Simulation summary

tetragonal SrZn<sub>2</sub>Al<sub>6</sub> in P4/mmm, Ca on the Sr site (Ca<sub>Sr</sub>), substitution level 1/4 | hybrid DFT (HSE06) (remark: doubtful) | density of states within about 0.4 eV of the Fermi level 0.339 states/eV per atom
tetragonal Ni<sub>2</sub>AgCuIn<sub>8</sub>(110) in P422, 9.3 Å thick film | HISS (remark: doubtful: it includes the strain energy of another functional's geometry) | surface energy 0.67 J/m2
ordered UO<sub>2</sub>Br<sub>0.5</sub>Cl<sub>0.5</sub>, atomically thin sheet | TASK | net moment 0.25 μB/atom
palmierite-type Ba<sub>3</sub>Nb<sub>2</sub>O<sub>8</sub> in R-3m | SevenNet-l3i5+D3(BJ) (machine-learned potential) | volume 17.7 Å³/atom; vs experimental value: volume 17.29 Å³/atom (diffraction)
tetragonal B<sub>2</sub>CS(110) in I-42d, 10.2 Å thick film | MACE-MPA-0+D3(BJ) (machine-learned potential) | surface energy 1.09 J/m2
tetragonal CaTaPd<sub>6</sub> in P4/mmm, neutral interstitial H (H<sub>i</sub>), 32-atom supercell, referenced to the pure elements | DFT (r2SCAN) (remark: doubtful) | defect formation energy -0.12 eV
CdSbP in C2, (100) surface, 4.4 Å film | HISS | calculated band gap 1.77 eV
B2 CoFe in Pm-3m, Re on the Co site (Re<sub>Co</sub>), substitution level 1/16 | MACE-MPA-0 (machine-learned potential) | substitution energy 1.01 eV